Calculated properties

We ran DFT (PBEsol) on Ti6Ge5 (space group Ibam, #72) and found that its average volume per atom is 15.5 A^3/atom. Experimentally, it has a volume of 16.00 Å³/atom (diffraction). We ran r2SCAN+rVV10 on CuGeAsTe (space group I212121) and found that its average volume per atom is 24.0 A^3/atom. We ran DFT (r2SCAN) on Be35ReO36 (space group Cm, #8) and found that its average volume per atom is 7.0 A^3/atom. We ran DFT (r2SCAN) on Os3Si (space group P4/mmm, #123) and found that its average volume per atom is 13.3 A^3/atom.